Computed values

formula; space group; system; experimental value; functional; theoretical direct band gap [eV]
indium mononitride(11-20) slab; -; 3.5 Å slab; bulk InN (P63mc): band gap = 0.7 eV (photoluminescence); PW91; 1.320
cadmium monoxide(001) slab; P4_2/mnm, No. 136; 5.4 Å slab; CdO (Fm-3m): smallest direct gap = 2.29 eV (polycrystal, optical, degenerate n-type, annealed at 1000 C, Burstein shifted, photocurrent spectroscopy); PBEsol+D3; 0.400
ordered Ga0.5Al0.5N(11-20) slab; P3m1, No. 156; 4.7 Å slab; -; HSE06@PBE; 2.885
potassium fluoride; -; (110) slab, approximately 11 Å thick, with Ag on the outermost K sites; -; PBEsol; 2.394
tetragonal indium(II) telluride(101) slab; I4/mcm, No. 140; 5.5 Å slab; bulk InTe (I4/mcm): band gap = 0.22 eV (polycrystal, optical absorption); rev-vdW-DF2; 0.372
wurtzite beryllium monoxide(10-10) slab; P6_3mc, No. 186; 4.7 Å slab; bulk BeO (wurtzite, P63mc): band gap = 10.6 eV; HSE06@PBE; 7.061
In2AlSb2As; Imm2, No. 44; -; -; HSE06; 0.788
ordered In0.5Ga0.5S; R3m, No. 160; two-dimensional structure, 2 monolayers; -; vdW-DF; 1.196
ZrSSe; C2/m, No. 12; -; -; HSE06@PBE; 1.362
TaNO(001) slab; C2/m, No. 12; 12.8 Å slab; bulk TaNO (C2/m): smallest direct gap = 2.59 eV (powder, optical); PBE; 1.883
ordered Mg0.5Cd0.25Zn0.25S(11-20) slab; R-3m, No. 166; 5.5 Å slab; -; LAK; 0.535
TiSnSe4; P21/m; sheet, 1 layer; -; LDA; 0.353
argutite (germanium(IV) oxide); -; (110)-oriented surface, 12.5 Å slab; bulk GeO2 (rutile, P42/mnm): band gap = 4.68 eV; HSE06@PBE; 3.099
ordered InAs0.5Sb0.5(11-20) slab; P3m1, No. 156; 9.0 Å slab; InAs0.5Sb0.5 (alloy, zinc blende, F-43m): band gap = 0.11 eV (film, 5 K, magneto-infrared transmission); HSE06; 1.411
ordered Sn0.5Ge0.5S; P2_1/m, No. 11; two-dimensional structure, layer count 1; -; HSE06@PBE; 2.019
ordered Mg0.5Zn0.5O(100) slab; Pmn2_1, No. 31; 8.2 Å slab; Mg0.5Zn0.5O (alloy, P63mc): band gap = 4.5 eV (film); HSE06@PBE; 3.959
ordered ZnSe0.5S0.5(11-20) slab; P3m1, No. 156; 7.8 Å slab; -; PBE; 2.777
zinc-blende tin monocarbide(110) slab; -; H-terminated 7.1 Å slab; -; PBE+D3(BJ); 2.247
zinc telluride; -; -; band gap = 2.25 eV (sphalerite, at Γ); PBEsol; 1.238
portlandite CaH2O2; -; -; -; vdW-DF-cx; 4.247
ordered In0.4Ga0.4Al0.2As; R3m, No. 160; -; -; HSEsol; 0.489
ZrSeS2; Pm; sheet, 1 layer; -; HSE06@PBE; 1.866
2H-WS2; P63/mmc; -; smallest direct gap = 1.97 eV (spectroscopic ellipsometry); HSE06@PBE; 2.322
ordered In0.5Ga0.5S0.5Se0.5; R3m, No. 160; two-dimensional structure, 2 monolayers; -; PBE+D3(BJ); 1.311
MgBe3O4(11-20) slab; P3m1, No. 156; 5.7 Å slab; -; HSE06@PBE; 5.746
In3GaSe4; P21/m; -; -; HSE06@PBE; 1.033
Ga3PAs2; Imm2, No. 44; -; -; HSE06@PBE; 1.720
In5GaN6(10-10) slab; P31m, No. 157; 5.2 Å slab; -; optB88-vdW; 0.223
dicesium oxide(11-20) slab; R-3m, No. 166; 6.4 Å slab; bulk Cs2O (R-3m): smallest direct gap = 2.2 eV (powder, 4.2 K, optical absorption); PBE; 0.618
MgGeBr6; R3; -; -; HSE06; 2.501
Si2N2O; Cmc21; (010) surface, 8.3 Å film; -; PBE0@PBE; 5.327
WMo2S6; Cm, No. 8; two-dimensional structure, 2 monolayers; -; HSE06@PBE; 1.761